Relaxed structures from a DFT study of interstitial Mo in CaF2 (Fm-3m)

They can include metastable forms and reference structures, such as a clean host or a free molecule. Learned potentials proposed many of the starting structures, and made any amorphous part.

A periodic cell (Ca20F40Mo, net moment 2 μB), relaxed in HSE06:
61
Lattice="-2.7192 5.4383 8.1575 8.1575 5.4383 2.7192 -8.1575 5.4383 -2.7192" pbc="T T T"
F -6.788 6.798 -1.414
Ca -2.719 2.718 -0.003
Ca -5.401 5.4 -0.043
Ca -2.719 8.157 -0.003
F -6.675 6.651 1.235
F -4.071 4.059 1.344
F -1.352 4.097 1.271
F 1.373 4.096 1.339
F -4.032 6.785 1.319
F -1.343 6.814 1.334
F 4.062 4.061 1.38
F 1.346 6.779 1.374
F 4.072 6.778 1.442
F -4.084 9.509 1.367
F -1.374 9.527 1.377
F 1.351 9.516 1.409
Ca 0.002 2.733 2.589
Ca 2.713 5.416 2.742
Ca -2.735 5.464 2.665
Ca -5.339 8.074 2.721
Mo -8.154 8.154 2.715
Ca -0.008 8.157 2.716
Ca -2.721 10.88 2.73
Ca 8.121 5.474 2.756
F -1.467 4.207 3.933
F 1.31 4.003 4.087
F -4.027 6.783 4.092
F 1.352 6.753 4.072
F 4.074 6.78 4.103
F 6.764 6.805 4.089
F -1.375 6.881 4.053
F -6.854 9.447 4.063
F 1.388 9.427 4.081
F -4.091 9.521 4.071
F -1.358 9.559 4.076
F -4.067 12.23 4.08
F -1.305 12.305 4.089
F -9.638 9.661 4.196
Ca -0.093 5.55 5.434
Ca 2.726 8.124 5.432
Ca -2.726 8.189 5.439
Ca 0.093 10.767 5.436
Ca -5.437 10.872 5.421
Ca -2.823 13.678 5.431
F -4.087 6.816 6.808
F 1.358 6.755 6.795
F -1.388 6.887 6.79
F 1.375 9.434 6.816
F -6.763 9.508 6.782
F -4.074 9.533 6.768
F 4.026 9.531 6.778
F -1.352 9.561 6.798
F -6.783 12.225 6.776
F -4.074 12.242 6.785
F -1.31 12.311 6.784
F 1.468 12.105 6.939
Ca -2.713 10.898 8.129
Ca 0.008 8.156 8.155
Ca 2.736 10.847 8.207
Ca -0.001 13.58 8.283
F 4.032 9.529 9.553

A periodic cell (Ca20F40Mo, charge -1, net moment 1 μB), relaxed in HSE06 with forces of up to 0.17 eV/Å left:
61
Lattice="-2.7192 5.4383 8.1575 8.1575 5.4383 2.7192 -8.1575 5.4383 -2.7192" pbc="T T T"
F -6.792 6.821 -1.49
Ca -5.384 5.378 -0.094
Ca -2.72 2.718 -0.003
Ca -2.719 8.156 -0.003
F -6.709 6.593 1.051
F -1.351 4.114 1.159
F -4.077 4.06 1.326
F 1.382 4.104 1.341
F -4.071 6.801 1.278
F -1.352 6.834 1.324
F 4.071 4.04 1.389
F 1.336 6.769 1.373
F -4.075 9.508 1.363
F -1.381 9.535 1.398
F 1.352 9.495 1.486
F 4.073 6.761 1.556
Ca -0.013 2.758 2.622
Ca -2.781 5.513 2.607
Ca -5.412 8.035 2.73
Mo -8.16 8.159 2.708
Ca 0.001 8.155 2.739
Ca 2.704 5.405 2.766
Ca 8.103 5.496 2.808
Ca -2.725 10.88 2.756
F -1.487 4.271 3.696
F -1.398 6.899 4.035
F -6.829 9.456 4.043
F 1.336 4.009 4.098
F 1.339 6.738 4.072
F -4.033 6.778 4.088
F 6.738 6.821 4.115
F 1.4 9.4 4.125
F -4.087 9.52 4.054
F -1.345 9.569 4.085
F -4.071 12.232 4.098
F -1.332 12.291 4.108
F 4.066 6.778 4.154
F -9.606 9.72 4.382
Ca -0.153 5.479 5.417
Ca -2.721 8.203 5.418
Ca -5.433 10.87 5.395
Ca -2.743 13.716 5.421
Ca 2.721 8.111 5.452
Ca 0.153 10.833 5.453
F -1.4 6.913 6.745
F -4.064 9.536 6.718
F 1.345 6.742 6.785
F -4.079 6.815 6.827
F 1.398 9.414 6.836
F -6.737 9.494 6.758
F 4.033 9.535 6.783
F -1.339 9.575 6.8
F -6.776 12.217 6.753
F -4.082 12.244 6.787
F -1.331 12.307 6.771
F 1.486 12.043 7.174
Ca 0 8.158 8.13
Ca -2.702 10.911 8.104
Ca 2.781 10.801 8.264
Ca 0.013 13.556 8.257
F 4.071 9.512 9.592

A periodic cell (Ca20F40Mo, charge -2), relaxed in HSE06 with forces of up to 0.13 eV/Å left:
61
Lattice="-2.7192 5.4383 8.1575 8.1575 5.4383 2.7192 -8.1575 5.4383 -2.7192" pbc="T T T"
F -6.769 6.792 -1.461
Ca -5.328 5.318 -0.117
Ca -2.718 2.719 -0.003
Ca -2.719 8.157 -0.002
Ca -0.11 5.319 0.111
F -6.465 6.56 1.094
F -4.061 4.046 1.345
F 1.387 4.084 1.255
F -3.926 6.747 1.314
F -3.917 9.567 1.316
F -1.417 4.04 1.428
F -1.334 6.793 1.398
F -1.329 9.519 1.398
F 1.332 6.791 1.456
F 1.333 9.521 1.458
Ca -5.414 8.156 2.521
Ca 2.83 5.556 2.602
Mo -8.163 8.159 2.721
Ca 0.206 2.717 2.777
Ca -2.715 5.418 2.755
Ca 8.049 5.557 2.831
Ca 0.019 8.155 2.761
Ca -2.714 10.895 2.755
F 1.712 4.289 3.804
F -6.774 9.509 4.021
F -1.389 4.07 4.134
F -4.062 6.786 4.077
F -1.375 6.801 4.059
F 4.096 6.829 4.064
F 6.74 6.835 4.146
F 1.385 6.853 4.109
F 1.386 9.444 4.109
F -4.063 9.528 4.078
F -1.374 9.515 4.058
F -4.094 12.223 4.075
F -1.385 12.247 4.13
F -9.857 9.74 4.345
Ca -0.002 5.444 5.438
Ca -2.714 8.159 5.419
Ca -5.444 10.857 5.396
Ca 0.005 10.875 5.431
Ca 2.715 8.155 5.452
Ca -2.743 13.595 5.63
F -6.739 9.477 6.725
F 1.388 12.248 6.74
F -4.096 6.829 6.806
F 1.375 6.802 6.812
F -1.386 6.864 6.763
F -4.095 9.485 6.807
F -1.383 9.458 6.759
F 1.375 9.516 6.811
F 4.062 9.527 6.793
F -6.827 12.232 6.753
F -4.239 12.186 6.835
F -1.709 12.019 7.063
Ca -0.019 8.159 8.11
Ca 2.715 10.896 8.115
Ca -0.205 13.595 8.093
F 1.418 12.274 9.444
F 1.334 9.52 9.472
F 3.923 9.567 9.555

A periodic cell (Ca20F40Mo, charge +6), relaxed in HSE06 with forces of up to 0.23 eV/Å left:
61
Lattice="-2.7192 5.4383 8.1575 8.1575 5.4383 2.7192 -8.1575 5.4383 -2.7192" pbc="T T T"
F -6.72 6.765 -1.25
Ca -5.348 5.367 -0.093
Ca -2.719 2.73 -0.003
Ca -2.72 8.153 0.002
Ca -0.089 5.368 0.09
F 1.286 6.767 1.241
F -4.056 4.093 1.269
F -4.196 6.762 1.311
F -1.442 6.785 1.337
F -1.444 9.519 1.347
F -4.157 9.555 1.308
F 1.291 9.56 1.27
F 1.432 4.123 1.444
F -1.397 4.099 1.482
F -6.821 8.798 1.525
F -7.375 6.668 1.773
Ca 0.038 2.722 2.272
Ca -2.793 5.502 2.625
Ca 2.827 5.493 2.611
Ca -0.108 8.152 2.576
Ca -2.814 10.837 2.621
Mo -8.163 8.152 2.711
Ca 8.053 5.49 2.821
Ca -4.914 8.161 2.756
F -7.368 9.624 3.656
F 1.409 6.757 3.934
F -6.845 7.485 3.915
F 1.393 9.419 3.947
F 4.103 6.802 3.98
F -1.471 6.897 4.045
F -1.502 9.554 4.036
F -4.035 12.186 3.993
F -4.123 6.749 4.161
F 6.76 6.778 4.189
F -4.176 9.562 4.174
F -1.327 12.944 4.22
F -0.783 4.196 4.49
Ca 2.852 8.158 5.312
Ca 0.003 6.13 5.438
Ca 0.002 10.168 5.438
Ca -3.248 13.596 5.403
Ca -5.362 10.937 5.53
Ca -2.849 8.158 5.56
F -0.809 12.108 6.355
F -1.337 14.244 6.621
F -6.76 9.537 6.671
F 4.178 9.562 6.701
F 1.476 6.896 6.831
F 1.506 9.552 6.839
F -6.714 12.224 6.818
F -3.966 12.199 6.847
F -4.1 6.801 6.892
F -1.406 6.756 6.938
F -1.39 9.418 6.927
F -4.099 9.53 6.885
Ca 0.11 8.153 8.296
Ca 2.816 10.839 8.252
Ca -0.035 13.601 8.59
F 1.398 12.218 9.398
F 1.446 9.519 9.527
F 4.155 9.554 9.567

A periodic cell (Ca20F40Mo, charge +6), relaxed in DD-RSH-CAM with forces of up to 0.17 eV/Å left:
61
Lattice="-2.7192 5.4383 8.1575 8.1575 5.4383 2.7192 -8.1575 5.4383 -2.7192" pbc="T T T"
F -6.722 6.769 -1.258
Ca -5.343 5.37 -0.096
Ca -2.719 2.729 -0.003
Ca -2.72 8.153 0
Ca -0.094 5.371 0.092
F -4.056 4.089 1.265
F -4.181 6.761 1.312
F -1.444 6.787 1.34
F 1.287 6.771 1.25
F -1.447 9.519 1.345
F -4.144 9.554 1.312
F 1.293 9.555 1.274
F 1.428 4.118 1.44
F -1.394 4.1 1.473
F -6.819 8.759 1.548
F -7.416 6.676 1.787
Ca 0.033 2.722 2.26
Ca -2.799 5.497 2.62
Ca 2.832 5.49 2.611
Ca -0.115 8.156 2.586
Ca -2.813 10.841 2.618
Mo -8.161 8.148 2.71
Ca -4.899 8.157 2.749
Ca 8.046 5.488 2.822
F -7.408 9.619 3.638
F 1.411 6.757 3.94
F -6.84 7.526 3.892
F 4.104 6.802 3.978
F -1.465 6.892 4.047
F 1.391 9.422 3.952
F -1.496 9.555 4.035
F -4.042 12.191 3.993
F -4.115 6.753 4.161
F 6.764 6.778 4.181
F -4.167 9.557 4.172
F -1.332 12.985 4.245
F -0.74 4.19 4.507
Ca 2.841 8.157 5.306
Ca 0.002 6.135 5.437
Ca 0.001 10.17 5.437
Ca -3.262 13.593 5.409
Ca -5.357 10.934 5.535
Ca -2.839 8.157 5.566
F -0.766 12.117 6.342
F -1.336 14.207 6.596
F -6.763 9.537 6.679
F 4.169 9.557 6.702
F 1.468 6.892 6.829
F 1.498 9.555 6.839
F -6.712 12.225 6.816
F -3.98 12.198 6.846
F -4.102 6.802 6.894
F -1.409 6.756 6.933
F -1.388 9.421 6.922
F -4.099 9.526 6.888
Ca 0.118 8.156 8.288
Ca 2.816 10.841 8.255
Ca -0.031 13.6 8.603
F 1.395 12.218 9.407
F 1.448 9.52 9.529
F 4.143 9.553 9.563

A periodic cell (Ca20F40Mo, charge +5, net moment 1 μB), relaxed in DD-RSH-CAM with forces of up to 0.12 eV/Å left:
61
Lattice="-2.7192 5.4383 8.1575 8.1575 5.4383 2.7192 -8.1575 5.4383 -2.7192" pbc="T T T"
F -6.739 6.772 -1.253
Ca -5.359 5.36 -0.092
Ca -2.72 2.722 -0.003
Ca -2.72 8.16 0.001
Ca -0.08 5.361 0.089
F 1.302 6.774 1.245
F -4.055 4.088 1.277
F -4.16 6.757 1.313
F -1.426 6.785 1.341
F 1.316 9.545 1.269
F -4.094 9.56 1.32
F 1.404 4.109 1.444
F -1.415 9.519 1.351
F -1.386 4.086 1.468
F -6.749 8.834 1.554
F -7.404 6.675 1.723
Ca 0.027 2.715 2.371
Ca -2.777 5.491 2.635
Ca 2.819 5.484 2.627
Ca -0.079 8.154 2.588
Ca -2.789 10.861 2.641
Mo -8.16 8.152 2.706
Ca -4.93 8.162 2.745
Ca 8.059 5.483 2.807
F -7.383 9.618 3.696
F -6.771 7.444 3.877
F 1.41 6.758 3.958
F 4.105 6.804 4
F -1.439 6.904 4.046
F 1.389 9.419 3.97
F -1.479 9.554 4.04
F -4.079 12.192 4.008
F -4.079 6.754 4.149
F 6.778 6.784 4.163
F -4.154 9.559 4.169
F -1.4 12.907 4.255
F -0.75 4.192 4.436
Ca 2.831 8.158 5.327
Ca 0.001 6.065 5.439
Ca 0.001 10.241 5.44
Ca -3.227 13.597 5.416
Ca -2.829 8.159 5.548
Ca -5.38 10.93 5.522
F -0.782 12.122 6.406
F -1.398 14.296 6.582
F -6.774 9.523 6.681
F 4.157 9.558 6.708
F 1.44 6.902 6.831
F 1.482 9.552 6.837
F -6.732 12.223 6.817
F -4 12.195 6.846
F -4.104 6.803 6.872
F -1.41 6.759 6.917
F -1.388 9.42 6.906
F -4.102 9.526 6.877
Ca 2.792 10.858 8.235
Ca 0.081 8.154 8.287
Ca -0.027 13.591 8.491
F 1.378 12.223 9.422
F 1.417 9.519 9.525
F 4.095 9.558 9.558

A periodic cell (Ca20F40Mo, charge +4, net moment 2 μB), relaxed in DD-RSH-CAM with forces of up to 0.24 eV/Å left:
61
Lattice="-2.7192 5.4383 8.1575 8.1575 5.4383 2.7192 -8.1575 5.4383 -2.7192" pbc="T T T"
F -6.756 6.778 -1.335
Ca -5.379 5.403 -0.076
Ca -2.722 2.718 -0.019
Ca -0.066 5.402 0.039
Ca -2.723 8.157 -0.02
F -4.076 4.081 1.292
F -4.137 6.783 1.319
F -1.411 6.794 1.335
F 1.312 6.778 1.296
F -4.137 9.53 1.32
F -1.411 9.52 1.335
F 1.312 9.536 1.296
F -1.384 4.092 1.397
F 1.401 4.098 1.384
F -6.991 6.986 1.535
Ca 0.019 2.718 2.376
Ca -2.78 5.472 2.637
Ca 2.778 5.472 2.643
Ca -0.078 8.157 2.645
Ca -2.78 10.841 2.637
Mo -8.158 8.157 2.696
Ca -5.118 8.157 2.72
Ca 8.091 5.473 2.758
F -9.329 9.324 3.864
F -6.997 9.325 3.869
F 1.365 6.791 3.997
F 4.081 6.794 4.011
F 1.364 9.522 3.997
F -4.039 12.215 4.015
F -4.126 6.778 4.104
F -1.425 6.791 4.052
F 6.774 6.783 4.116
F -4.126 9.535 4.104
F -1.425 9.523 4.052
F -1.169 3.887 4.251
F 1.166 3.889 4.254
F -1.169 12.426 4.251
Ca 2.771 8.157 5.345
Ca -0.002 5.815 5.418
Ca -0.002 10.498 5.418
Ca -3.05 13.595 5.396
Ca -2.778 8.157 5.494
Ca -5.384 10.911 5.482
F -1.171 12.427 6.583
F 1.16 12.426 6.589
F -6.78 9.53 6.723
F 4.119 9.536 6.734
F -4.087 6.793 6.827
F -1.37 6.79 6.84
F 1.418 6.791 6.786
F -4.088 9.52 6.827
F -1.37 9.523 6.84
F 1.418 9.523 6.786
F -6.752 12.232 6.784
F -4.025 12.222 6.8
Ca 0.071 8.157 8.194
Ca 2.774 10.841 8.201
Ca -0.024 13.595 8.466
F 1.377 12.221 9.442
F 1.405 9.52 9.503
F 4.132 9.53 9.519

A periodic cell (Ca20F40Mo, charge +3, net moment 1 μB), relaxed in DD-RSH-CAM:
61
Lattice="-2.7192 5.4383 8.1575 8.1575 5.4383 2.7192 -8.1575 5.4383 -2.7192" pbc="T T T"
F -6.772 6.781 -1.343
Ca -5.4 5.418 -0.055
Ca -2.723 2.718 -0.019
Ca -0.045 5.418 0.016
Ca -2.722 8.157 -0.019
F -4.076 4.084 1.304
F -4.118 6.785 1.33
F -1.399 6.791 1.335
F 1.327 6.78 1.305
F -4.118 9.529 1.33
F -1.399 9.523 1.335
F 1.327 9.533 1.305
F -1.373 4.09 1.376
F 1.386 4.094 1.376
F -6.955 6.932 1.502
Ca 0.009 2.718 2.454
Ca -0.056 8.157 2.639
Ca -2.758 5.457 2.658
Ca 2.758 5.457 2.664
Ca 8.112 5.457 2.735
Mo -8.161 8.157 2.699
Ca -5.195 8.157 2.712
Ca -2.758 10.857 2.658
F -9.366 9.381 3.898
F -6.963 9.381 3.905
F 1.365 6.803 4.011
F 4.081 6.791 4.024
F 1.365 9.51 4.011
F -4.047 12.219 4.03
F -4.117 6.781 4.089
F -1.412 6.803 4.051
F 6.785 6.785 4.096
F -4.117 9.533 4.089
F -1.412 9.51 4.051
F -1.201 3.943 4.214
F 1.202 3.943 4.221
F -1.201 12.37 4.214
Ca -0.003 5.762 5.419
Ca 2.776 8.157 5.366
Ca -0.003 10.551 5.419
Ca -2.968 13.595 5.406
Ca -2.782 8.157 5.472
Ca -5.406 10.895 5.461
F -1.208 12.371 6.617
F 1.194 12.371 6.624
F -6.791 9.529 6.742
F 4.111 9.533 6.749
F -4.087 6.791 6.814
F -1.371 6.803 6.827
F 1.405 6.803 6.787
F -4.087 9.523 6.814
F -1.371 9.51 6.827
F 1.405 9.51 6.787
F -6.765 12.229 6.784
F -4.045 12.223 6.788
Ca 0.05 8.157 8.199
Ca 2.751 10.857 8.18
Ca -0.016 13.595 8.385
F 1.392 9.523 9.503
F 4.112 9.528 9.508
F 1.366 12.223 9.461

A periodic cell (Ca20F40Mo, charge +2), relaxed in DD-RSH-CAM with forces of up to 0.19 eV/Å left:
61
Lattice="-2.7192 5.4383 8.1575 8.1575 5.4383 2.7192 -8.1575 5.4383 -2.7192" pbc="T T T"
F -6.773 6.782 -1.348
Ca -2.719 2.718 -0.002
Ca -5.414 5.43 -0.017
Ca -0.024 5.431 0.011
Ca -2.718 8.157 -0.003
F -4.074 4.082 1.338
F -4.093 6.785 1.349
F 1.336 6.781 1.342
F -4.093 9.528 1.349
F 1.336 9.532 1.341
F -1.367 4.091 1.37
F 1.384 4.093 1.372
F -1.378 6.793 1.352
F -1.378 9.52 1.352
F -6.892 6.897 1.459
Ca 0.011 2.718 2.502
Ca -2.733 5.444 2.692
Ca 2.744 5.445 2.702
Ca 8.133 5.444 2.731
Mo -8.158 8.154 2.719
Ca -5.226 8.157 2.728
Ca -0.035 8.157 2.681
Ca -2.733 10.869 2.692
F 1.367 6.798 4.047
F -9.422 9.418 3.972
F -6.901 9.417 3.98
F 1.367 9.516 4.048
F -4.093 6.781 4.1
F -1.388 6.798 4.068
F 4.083 6.793 4.057
F 6.79 6.784 4.089
F -4.093 9.532 4.1
F -1.388 9.516 4.068
F -4.063 12.22 4.052
F -1.255 3.979 4.171
F 1.264 3.978 4.179
F -1.256 12.335 4.17
Ca 0 5.659 5.436
Ca 2.755 8.156 5.4
Ca 0 10.657 5.436
Ca -2.931 13.594 5.425
Ca -2.754 8.157 5.471
Ca -5.424 10.883 5.459
F -1.266 12.334 6.692
F 1.258 12.334 6.701
F -4.083 6.793 6.813
F -1.368 6.798 6.824
F 1.389 6.798 6.803
F -6.79 9.529 6.781
F -4.083 9.52 6.814
F -1.367 9.515 6.824
F 1.389 9.516 6.802
F 4.094 9.532 6.771
F -6.779 12.231 6.8
F -4.066 12.223 6.803
Ca 0.035 8.157 8.189
Ca 2.733 10.869 8.179
Ca -0.012 13.595 8.366
F 1.378 9.52 9.519
F 4.093 9.529 9.521
F 1.367 12.223 9.5

A periodic cell (Ca20F40Mo, charge +1, net moment 1 μB), relaxed in DD-RSH-CAM:
61
Lattice="-2.7192 5.4383 8.1575 8.1575 5.4383 2.7192 -8.1575 5.4383 -2.7192" pbc="T T T"
F -6.773 6.786 -1.425
Ca -2.719 2.719 -0.003
Ca -5.39 5.405 -0.03
Ca -0.005 5.447 0.001
Ca -2.719 8.157 -0.003
F 1.374 4.092 1.347
F -6.683 6.667 1.26
F -4.001 6.769 1.348
F -4.075 9.52 1.346
F -4.057 4.061 1.351
F -1.346 4.074 1.375
F 4.064 4.09 1.361
F -1.345 6.785 1.353
F 1.345 6.783 1.366
F -1.375 9.514 1.363
F 1.334 9.527 1.42
Ca 0.053 2.676 2.555
Ca -2.703 5.423 2.712
Ca 2.725 5.43 2.712
Ca 8.109 5.468 2.742
Ca -5.274 8.103 2.675
Ca -0.022 8.134 2.706
Mo -8.156 8.155 2.714
Ca -2.726 10.87 2.71
F -6.918 9.484 4.038
F 1.335 3.94 4.106
F 1.356 6.734 4.077
F -4.078 6.781 4.092
F -1.391 6.806 4.07
F 4.079 6.782 4.063
F 6.769 6.795 4.092
F 1.379 9.409 4.075
F -4.114 9.522 4.075
F -1.386 9.509 4.059
F -4.044 12.23 4.076
F -1.24 12.267 4.114
F -1.316 4.041 4.184
F -9.631 9.646 4.171
Ca 2.751 8.132 5.419
Ca 0.053 10.705 5.383
Ca -5.432 10.882 5.442
Ca -0.052 5.61 5.488
Ca -2.75 8.181 5.451
Ca -2.885 13.648 5.476
F 1.316 12.272 6.688
F -4.1 6.814 6.801
F 1.386 6.805 6.812
F -1.379 6.904 6.797
F -6.769 9.519 6.779
F -4.078 9.532 6.808
F 1.391 9.507 6.801
F 4.077 9.533 6.778
F -1.356 9.58 6.794
F -6.782 12.237 6.789
F -4.083 12.231 6.806
F -1.334 12.374 6.764
Ca 0.023 8.178 8.165
Ca 2.703 10.89 8.159
Ca -0.053 13.638 8.317
F 4.001 9.545 9.523
F 1.346 12.24 9.496

A periodic cell (Ca20F40Mo, net moment 2 μB), relaxed in DD-RSH-CAM with forces of up to 0.11 eV/Å left:
61
Lattice="-2.7192 5.4383 8.1575 8.1575 5.4383 2.7192 -8.1575 5.4383 -2.7192" pbc="T T T"
F -6.79 6.799 -1.414
Ca -2.72 2.718 -0.003
Ca -5.403 5.403 -0.041
Ca -2.719 8.157 -0.004
F -6.679 6.655 1.237
F -4.071 4.062 1.344
F -1.353 4.095 1.273
F 1.372 4.094 1.337
F -4.034 6.788 1.321
F -1.345 6.813 1.335
F 4.063 4.062 1.378
F 1.347 6.78 1.376
F 4.074 6.779 1.44
F -4.081 9.509 1.366
F -1.373 9.525 1.375
F 1.352 9.515 1.408
Ca 0.001 2.732 2.584
Ca 2.713 5.417 2.741
Ca -2.736 5.464 2.667
Ca -5.339 8.081 2.721
Mo -8.153 8.153 2.715
Ca -0.008 8.157 2.717
Ca -2.72 10.881 2.729
Ca 8.123 5.471 2.753
F -1.464 4.203 3.934
F 1.316 4.009 4.077
F -4.029 6.786 4.09
F 1.353 6.757 4.073
F 4.075 6.782 4.102
F 6.767 6.804 4.083
F -1.374 6.876 4.055
F 1.385 9.431 4.081
F -6.848 9.453 4.073
F -4.087 9.521 4.072
F -1.359 9.554 4.076
F -4.071 12.23 4.079
F -1.311 12.3 4.079
F -9.634 9.657 4.194
Ca -0.086 5.551 5.436
Ca 2.725 8.128 5.432
Ca -2.724 8.185 5.439
Ca 0.087 10.766 5.435
Ca -5.438 10.871 5.423
Ca -2.824 13.671 5.43
F -4.086 6.814 6.808
F 1.359 6.76 6.795
F -1.386 6.883 6.791
F 1.373 9.438 6.815
F -6.765 9.509 6.788
F -4.074 9.53 6.769
F 4.028 9.529 6.78
F -1.353 9.557 6.798
F -6.785 12.226 6.777
F -4.077 12.241 6.786
F -1.316 12.306 6.794
F 1.465 12.109 6.939
Ca -2.713 10.897 8.13
Ca 0.008 8.156 8.153
Ca 2.737 10.847 8.205
Ca 0 13.581 8.289
F 4.034 9.526 9.551

A periodic cell (Ca20F40Mo, charge -1, net moment 1 μB), relaxed in DD-RSH-CAM:
61
Lattice="-2.7192 5.4383 8.1575 8.1575 5.4383 2.7192 -8.1575 5.4383 -2.7192" pbc="T T T"
F -6.696 6.88 -1.587
F -4.047 6.785 -1.347
Ca -5.458 5.399 -0.086
Ca -2.646 2.791 0.003
Ca -2.692 8.165 0.003
F -4.014 4.124 1.314
F -1.305 4.119 1.334
F -4.128 6.836 1.322
F -1.369 6.831 1.338
F 1.389 9.496 1.274
F -1.321 9.555 1.338
F 4.129 3.997 1.436
F 1.341 4.075 1.394
F -3.977 9.603 1.377
F 1.284 6.829 1.508
F 4.207 6.845 1.553
Ca 0.041 2.644 2.579
Ca 2.766 5.408 2.652
Ca -2.69 5.471 2.687
Ca -0.003 8.236 2.696
Ca -2.624 10.959 2.743
Mo -8.066 8.158 2.753
Ca -5.178 8.245 2.78
F 0.714 11.49 3.313
F 6.818 6.826 4.037
F -1.304 6.896 4.029
F -6.788 9.627 3.954
F -9.621 9.73 3.98
F 1.437 3.839 4.062
F -1.336 4.2 4.053
F 1.472 6.634 4.112
F -3.962 6.841 4.079
F 4.177 6.833 4.13
F 1.476 9.262 4.059
F -4.01 9.619 4.127
F -1.354 9.556 4.052
F -4.073 12.267 4.102
F -1.41 12.439 4.181
Ca -0.013 5.624 5.449
Ca 2.807 8.1 5.407
Ca -2.715 8.201 5.439
Ca 0.137 10.715 5.439
Ca -2.86 13.736 5.442
Ca -5.444 10.921 5.455
F -1.336 6.93 6.721
F 1.497 9.39 6.717
F -6.77 9.5 6.746
F -1.413 9.536 6.717
F 4.086 9.588 6.745
F 1.379 6.835 6.831
F -4.043 6.864 6.775
F -4.058 9.593 6.809
F -4.084 12.288 6.8
F -1.457 12.543 6.775
Ca -2.697 5.497 8.124
Ca 0.038 8.314 8.124
Ca -2.569 10.942 8.133
Ca 2.557 10.917 8.121
F 0.16 11.036 8.05
Ca 0.045 13.377 8.325
F 4.004 9.601 9.508

A periodic cell (Ca20F40Mo, charge -2), relaxed in DD-RSH-CAM:
61
Lattice="-2.7192 5.4383 8.1575 8.1575 5.4383 2.7192 -8.1575 5.4383 -2.7192" pbc="T T T"
F -6.703 6.774 -1.715
F -4.041 4.12 -1.224
Ca 0.003 5.47 0.033
Ca -5.544 5.615 0.024
Ca -2.821 8.162 -0.001
Ca -2.737 2.773 0.072
F -5.513 8.005 0.144
Ca -0.051 10.879 0.059
F 1.368 4.164 1.255
F -1.354 9.496 1.339
F -3.853 6.678 1.405
F -1.293 6.821 1.365
F 1.348 6.795 1.436
F -3.907 9.637 1.413
F -4.021 4.078 1.451
F -1.306 4.075 1.466
F 4.052 6.813 1.505
F 1.453 9.509 1.485
Ca -5.228 8.119 2.525
Ca 0.299 2.554 2.591
Ca 0.023 8.271 2.716
Ca -2.596 10.982 2.743
Ca 2.69 5.33 2.801
Ca -2.627 5.41 2.793
Mo -8.109 8.335 2.766
F 0.23 11.173 2.936
F -1.324 6.933 4.018
F 6.749 6.855 4.013
F -4.004 6.767 4.1
F 1.429 6.864 4.056
F -4.184 9.5 4.125
F -1.496 9.538 4.103
F -4.088 12.21 4.141
F 4.112 6.834 4.174
F 1.415 9.403 4.201
F -1.43 12.506 4.232
F -6.722 7.154 4.269
F -7.175 9.77 4.328
F -1.541 4.267 4.489
Ca -0.005 10.844 5.272
Ca 0.049 5.718 5.406
Ca -5.487 10.857 5.445
Ca -2.769 8.176 5.458
Ca 2.779 8.198 5.457
Ca -2.897 13.65 5.565
F -1.48 6.753 6.676
F -6.704 12.235 6.693
F -4.145 6.87 6.802
F 1.373 6.991 6.782
F -1.376 9.464 6.77
F -4.082 9.558 6.848
F 1.322 9.706 6.83
F 4.007 9.521 6.854
F -4.107 12.246 6.854
F -1.333 12.166 6.866
F -1.659 14.747 7.125
Ca 0.059 8.261 8.192
Ca 2.674 10.997 8.162
Ca -0.027 13.627 8.395
F 1.373 9.615 9.482
F 3.927 9.594 9.541

A periodic cell (Ca20F40Mo, charge -2), relaxed in HSE06:
61
Lattice="-2.7192 5.4383 8.1575 8.1575 5.4383 2.7192 -8.1575 5.4383 -2.7192" pbc="T T T"
F -6.692 6.773 -1.673
F -4.084 4.139 -1.261
Ca -5.561 5.604 0.01
Ca -2.867 8.162 0.024
Ca -2.761 2.778 0.062
Ca -0.028 5.485 0.051
Ca -0.07 10.907 0.114
F -5.501 8.087 0.152
F 1.34 4.173 1.269
F -1.327 4.1 1.442
F -3.95 6.657 1.439
F -1.342 6.835 1.386
F 4.066 6.83 1.448
F -1.381 9.483 1.358
F 1.405 9.476 1.408
F -3.933 9.669 1.437
F -4.028 4.068 1.45
F 1.345 6.793 1.469
Ca -5.288 8.185 2.549
Ca 0.274 2.578 2.64
Mo -8.076 8.263 2.709
Ca 2.66 5.315 2.812
Ca -2.652 5.415 2.787
Ca 0.018 8.26 2.754
Ca -2.585 10.972 2.779
F 0.204 11.131 2.9
F 6.713 6.885 4.037
F -4.066 6.813 4.121
F 1.374 6.82 4.114
F 4.066 6.819 4.144
F -1.36 6.87 4.054
F -1.437 9.5 4.128
F -4.094 9.569 4.117
F -4.072 12.256 4.145
F 1.491 9.447 4.174
F -6.892 9.547 4.204
F -1.437 4.156 4.307
F -9.654 9.637 4.253
F -1.438 12.447 4.259
Ca 0.036 10.864 5.297
Ca -0.01 5.604 5.476
Ca -2.758 8.203 5.468
Ca 2.768 8.167 5.482
Ca -5.449 10.876 5.451
Ca -2.84 13.68 5.588
F -1.408 6.92 6.728
F -6.721 12.222 6.718
F -4.116 6.853 6.821
F 1.38 6.873 6.823
F -4.102 9.556 6.847
F -1.378 9.593 6.785
F 1.37 9.599 6.806
F 4.045 9.555 6.867
F -4.127 12.264 6.861
F -1.429 12.296 6.929
F 1.312 12.357 6.864
Ca 0.032 8.257 8.173
Ca 2.689 10.971 8.172
Ca -0.029 13.612 8.325
F 1.38 9.626 9.472
F 3.969 9.585 9.583
